Calculated properties

Experiment gives CdO (Fm-3m) a volume of 12.94 Å³/atom (diffraction).
Task: estimate the WC result for wurtzite cadmium monoxide (P6_3mc, hexagonal).
Answer: V/N 16 Å³/atom

Q: What does SCAN give for B3Sb2As (Imm2)?
A: The hole eff. mass (directional harmonic avg.) is 0.209 m_e.

As measured, Mg0.5Zn0.5O (alloy) has a band gap of 4.5 eV (film).
Task: estimate the HSE06@PBE result for MgZnO2 (P3m1, trigonal) (+1.5% biaxial strain in the (0001) plane).
Answer: calculated E_gap 3.1 eV

Task: estimate the GGA-PBEsol result for Zn2HfSiO6 (R3).
Answer: calculated E_g^dir 3.630 eV